| formula | space group | system | theory | remark | result | experiment |
|---|---|---|---|---|---|---|
| NbSe2 | P63/mmc | +1.5% uniaxial strain along [1-100] | GFN1-xTB (tight binding) | - | volume 17.5 Å³ per atom | unstrained NbSe2 (P-6m2): volume = 22.24 Å³/atom (diffraction) |
| C6Cl4S4 | P21/c, #14 | under uniaxial strain of -1.2% in the [001] direction | r2SCAN+D3(BJ) | - | lattice constant a 9.112 Å; lattice constant b 3.816 Å; lattice constant c 16.16 Å; density 2.041 g/cm³; mean distance to the nearest neighbour 1.561 Å; shortest distance from S to its first shell of neighbours 1.744 Å | - |
| chromium cobalt germanide CrCo2Ge | P4/mmm, #123 | under biaxial strain of -0.8% in the (110) plane | PET-OMat-S (machine-learned potential) | - | volume 11.8 Å³ per atom | - |
| Sc3BP4 | R3m, #160 | constrained to the Al3BP4 lattice | HSE06 | - | calculated band gap 1.51 eV | - |
| SrNb2O6 | Pbcn | - | MACE-MPA-0 (machine-learned potential) | - | bulk modulus 85 GPa | - |
| CuGeF6 | R-3, #148 | - | OFR2 | doubtful: it includes the strain energy of another functional's geometry | formation energy -2.05 eV per atom | - |
| Au2In2Sb | P3m1 | - | r2SCAN | - | lattice constant a 4.469 Å; lattice constant c 7.089 Å; density 10.09 g/cm³; mean distance to the nearest neighbour 2.835 Å | - |
| Yb-Pd-Pt compound YbPd2Pt | P4/mmm, #123 | under biaxial strain of +1.6% in the (001) plane | HSE06 | - | volume 17.5 Å³ per atom | - |
| rock-salt RbF | Fm-3m, #225 | under uniaxial strain of -1% in the [001] direction | PBEsol | - | volume 21.9 Å³ per atom | unstrained RbF (Fm-3m): volume = 22.43 Å³/atom (diffraction) |
| U2Nb | P6/mmm | - | rMS-RPBEl | - | formation energy 0.03 eV per atom | - |
| Ti-Nb-Al compound Ti3NbAl8 | Cm, #8 | - | rMS-RPBEl | - | calculated band gap 0.00 eV | - |
| Ba2SrAl2SnO9 | P-3m1, #164 | under biaxial strain of +1.5% in the (0001) plane | r2SCAN | - | energy relative to the unstrained cell 5.027 meV/atom; mean in-plane stress, positive in tension 4.600 GPa | - |
| Sc-Co-Ni compound Sc6CoNi | Cmmm, #65 | - | r2SCAN | doubtful: it includes the strain energy of another functional's geometry | energy relative to the I4/mmm order -50.77 meV/atom | - |
| chalcopyrite MgSiN2 | I-42d, #122 | under biaxial strain of +2.4% in the (001) plane | PET-OMAD-S (machine-learned potential) | - | energy relative to the unstrained cell 5.758 meV/atom; mean in-plane stress, positive in tension 3.474 GPa | - |
| B2CS | I-42d, #122 | - | PBEsol | - | hole mass (harmonic mean over directions) 0.334 m_e | - |
| thallium iridium chromium oxide TlIrCrO6 | P312, #149 | - | r2SCAN | doubtful | density of states within about 0.2 eV of the Fermi level 0.319 states/eV per atom; largest spin moment on one atom 2.340 μB | - |
| BaCaAg4Ge2S8 | P222, #16 | - | MN15 | - | calculated band gap 3.15 eV | - |
| Cd7STe6 | I-4m2, #119 | - | PET-OMat-S (machine-learned potential) | - | formation energy -0.47 eV per atom | - |
| palladium telluride Pd3Te8 | R-3, #148 | 4 GPa | PBEsol | - | density of states within about 0.4 eV of the Fermi level 0.472 states/eV per atom | - |
| barium gallium oxide Ba7Ga3O2 | Cmmm, #65 | - | PBEsol | - | density 5.526 g/cm³; mean distance to the nearest neighbour 2.865 Å; lattice constant a 5.281 Å; lattice constant b 25.65 Å; lattice constant c 5.335 Å; mean distance from the Ga site to its 12 nearest neighbours 3.685 Å | - |
| molybdenum gallium carbide Mo2Ga2C | P63/mmc, #194 | - | PBEsol | - | formation energy -0.21 eV per atom | - |
| CI4 | I-42m, #121 | under uniaxial strain of +1.6% in the [110] direction | HSE06+D3 | - | calculated smallest direct gap 2.141 eV | - |
| Ca4TeSF4 | Cmmm, #65 | under uniaxial strain of -1.2% in the [010] direction | r2SCAN | - | volume 18.1 Å³ per atom | - |
| Y4GeBiSe2 | Imma | Imma order with 46% unlike pairs | r2SCAN | - | volume 26.4 Å³ per atom | - |
| PrAuO3 | R-3c | on the lattice of PrCuO3 | SOGGA | - | density of states within about 0.2 eV of the Fermi level 1.280 states/eV per atom; spin polarisation near the Fermi level 87.84 %; largest spin moment on one atom 1.785 μB | - |
| barium strontium copper phosphide BaSrCuP2 | Cmc21, #36 | under biaxial strain of +1% in the (001) plane | HSE06 | - | density of states within about 0.2 eV of the Fermi level 0.392 states/eV per atom | - |
| CsRbBrI | P4/mmm, #123 | under uniaxial strain of -1% in the [100] direction | PET-OMAD-S (machine-learned potential) | without LO-TO splitting | highest zone-center phonon frequency 83 cm⁻¹ | - |
| H3PSe4 | Cm, #8 | - | TASK | doubtful | mean electron effective mass 1.76 electron masses | - |
| TiSSe | - | freestanding sheet, in-plane uniaxial ε = +4%, ⊥ shortest lattice translation, other dimensions kept constant | HSE06 | - | electron affinity 5.25 eV | - |
| Zr3Co4Si4 | Immm | - | PET-MAD-S 1.6 (machine-learned potential) | - | volume 14.0 Å³ per atom | - |
| cobalt copper phosphide CoCuP | F-43m, #216 | constrained to the CoCuAs lattice | PET-OMat-S (machine-learned potential) | - | bulk modulus 67 GPa | - |
| epsilon-Au3In | - | under biaxial strain of +0.75% in the (001) plane | r2SCAN | - | lattice constant a 4.733 Å; lattice constant b 6.070 Å; lattice constant c 5.160 Å; density 15.81 g/cm³; mean distance to the nearest neighbour 2.923 Å; shortest distance from In to its first shell of neighbours 2.926 Å | Au3In (Pmmn): a = 4.746, b = 5.864, c = 5.168 Å (X-ray diffraction, on the paper's own axes) |